{"compound": "Br₂Cl₄K₂Mn", "space_group": "I4/mmm", "method": "LDA", "remark": "without LO-TO splitting", "top zone-centre optical mode [1/cm]": 368}
{"compound": "Cs₂Pb₂S₂Se₂Sr", "space_group": "C2/m", "method": "r²SCAN", "remark": "without LO-TO splitting", "top zone-centre optical mode [1/cm]": 263}
{"compound": "SrO", "space_group": "P63/mmc", "system": "on the lattice of BaO", "method": "LDA", "remark": "without LO-TO splitting", "top zone-centre optical mode [1/cm]": 260, "experiment": "unstrained SrO (Fm-3m): highest zone-centre phonon = 224.2 cm⁻¹ (TO mode)"}
{"compound": "TaRhCo", "space_group": "P63/mmc", "system": "-1.5% biaxial strain in the (0001) plane", "method": "MACE-MPA-0 (machine-learned potential)", "remark": "without LO-TO splitting", "top zone-centre optical mode [1/cm]": 255}
{"compound": "BaHLiS", "space_group": "P4/nmm", "method": "GGA-PBEsol", "remark": "without LO-TO splitting", "top zone-centre optical mode [1/cm]": 693}
{"compound": "Al₄NiRh₃", "space_group": "P4/mmm", "method": "GGA-PBEsol", "remark": "without LO-TO splitting", "top zone-centre optical mode [1/cm]": 416}
{"compound": "Al₃CuRu₂", "space_group": "Cmmm", "method": "HSE", "remark": "without LO-TO splitting", "top zone-centre optical mode [1/cm]": 392}
{"compound": "Cl₃CsPd", "space_group": "C2/m", "method": "HSE", "remark": "without LO-TO splitting", "top zone-centre optical mode [1/cm]": 346}
{"compound": "F₈MgO₂PV", "space_group": "Cm", "method": "HSE06+D3(BJ)", "remark": "without LO-TO splitting", "top zone-centre optical mode [1/cm]": 1382}
{"compound": "MgGeO3", "space_group": "R32", "method": "GGA-PBEsol", "remark": "without LO-TO splitting", "top zone-centre optical mode [1/cm]": 705, "experiment": "MgGeO3 (R-3): highest zone-centre phonon = 719 cm⁻¹ (powder, 293 K, Raman spectroscopy)"}
{"compound": "Rb3LaF6", "space_group": "C2/m", "method": "r²SCAN", "remark": "without LO-TO splitting", "top zone-centre optical mode [1/cm]": 431}
{"compound": "cubic perovskite BaFeO₃", "method": "HISS", "remark": "without LO-TO splitting", "top zone-centre optical mode [1/cm]": 463}
{"compound": "N₂TaTi", "space_group": "Pmc2₁", "method": "GGA-PBEsol", "remark": "without LO-TO splitting", "top zone-centre optical mode [1/cm]": 616}
{"compound": "PtPd2", "space_group": "Cmcm", "method": "HSE", "remark": "without LO-TO splitting", "top zone-centre optical mode [1/cm]": 217}
{"compound": "AgPdTi₆", "space_group": "Pm3̄", "method": "PET-OMAD-S (machine-learned potential)", "remark": "without LO-TO splitting", "top zone-centre optical mode [1/cm]": 267}
{"compound": "ordered RuGa₀.₅Al₀.₅", "space_group": "P4/mmm", "method": "r²SCAN", "remark": "without LO-TO splitting", "top zone-centre optical mode [1/cm]": 325}
{"compound": "Ta6NiPt3", "space_group": "Amm2", "system": "-0.75% biaxial strain in the (100) plane", "method": "GGA-PBEsol", "remark": "without LO-TO splitting", "top zone-centre optical mode [1/cm]": 186}
{"compound": "Ga3AlN4", "space_group": "I-42m", "method": "GFN1-xTB (tight binding)", "remark": "without LO-TO splitting", "top zone-centre optical mode [1/cm]": 513}
{"compound": "Cu₂I₄Zn", "space_group": "I4̄2m", "system": "+2% uniaxial strain along [100]", "method": "GGA-PBEsol", "remark": "without LO-TO splitting", "top zone-centre optical mode [1/cm]": 176}
{"compound": "PbSi₅Sn₂", "space_group": "P4̄2m", "system": "on the lattice of Sn2GeSi5", "method": "HISS", "remark": "without LO-TO splitting", "top zone-centre optical mode [1/cm]": 498}
{"compound": "B₃Mo", "space_group": "R3̄m", "system": "+0.8% biaxial strain in the (0001) plane", "method": "GGA-PBEsol", "remark": "without LO-TO splitting", "top zone-centre optical mode [1/cm]": 939}
{"compound": "CdSiN2", "space_group": "I-42d", "system": "at 10 GPa", "method": "GGA-PBEsol", "remark": "without LO-TO splitting", "top zone-centre optical mode [1/cm]": 950}
{"compound": "HfPt₂Si₂", "space_group": "I4/mmm", "method": "GGA-PBEsol", "remark": "without LO-TO splitting", "top zone-centre optical mode [1/cm]": 563}
{"compound": "HfNbSiN", "space_group": "R3m", "method": "MACE-MPA-0 (machine-learned potential)", "remark": "without LO-TO splitting", "top zone-centre optical mode [1/cm]": 391}
{"compound": "Sr5MgS6", "space_group": "C2/m", "system": "-2.4% uniaxial strain along [010]", "method": "HSE", "remark": "without LO-TO splitting", "top zone-centre optical mode [1/cm]": 270}
{"compound": "AgCa", "space_group": "Cmcm", "method": "PET-OMAD-S (machine-learned potential)", "remark": "without LO-TO splitting", "top zone-centre optical mode [1/cm]": 190}
{"compound": "AsGaPTl", "space_group": "R3m", "method": "r²SCAN", "remark": "without LO-TO splitting", "top zone-centre optical mode [1/cm]": 348}
{"compound": "Ga₇Hg", "space_group": "Fm3̄m", "method": "HSE", "remark": "without LO-TO splitting", "top zone-centre optical mode [1/cm]": 142}
{"compound": "Ta4FeCo", "space_group": "I422", "system": "+3% shear strain between [110] and [001]", "method": "EAM (force field)", "remark": "without LO-TO splitting", "top zone-centre optical mode [1/cm]": 304}
{"compound": "Cs₂F₆LiRh", "space_group": "P3̄m1", "method": "r²SCAN+D3(BJ)", "remark": "without LO-TO splitting", "top zone-centre optical mode [1/cm]": 557}
{"compound": "RuOI2", "space_group": "Immm", "method": "optB88-vdW", "remark": "without LO-TO splitting", "top zone-centre optical mode [1/cm]": 707}
{"compound": "Ca2Cu2SbAs", "space_group": "P-6m2", "method": "PET-OMAD-S (machine-learned potential)", "remark": "without LO-TO splitting", "top zone-centre optical mode [1/cm]": 240}